Simulation summary

[LDA] Co (Fm-3m): C12 = 211.8 GPa, C44 = 181.8 GPa, max. atomic spin moment ms = 1.614 μB [experiment: C12 = 160 GPa (298 K), C44 = 92 GPa (298 K); Co (cubic close-packed (fcc), nanocrystalline, Fm-3m): ordered moment = 1.8 μB (film, 21.6 nm, for Co, 300 K, SQUID magnetometry)]
[PBEsol] face-centered cubic Ni: C12 = 185.7 GPa, C44 = 153.0 GPa, max. atomic spin moment ms = 0.708 μB, ν (Hill average) = 0.293, polycrystalline longitudinal elastic wave velocity vl = 6.373 km/s, S-wave velocity of the polycrystalline material = 3.449 km/s [experiment: C12 = 154.9 GPa (fcc, 298 K), C44 = 125 GPa (cubic, single crystal, 298 K), ordered moment = 0.62 μB (for Ni, neutron scattering), Poisson's ratio = 0.31 (fcc, 298 K), longitudinal speed of sound = 5.6 km/s (approximate), transverse speed of sound = 2990 m/s]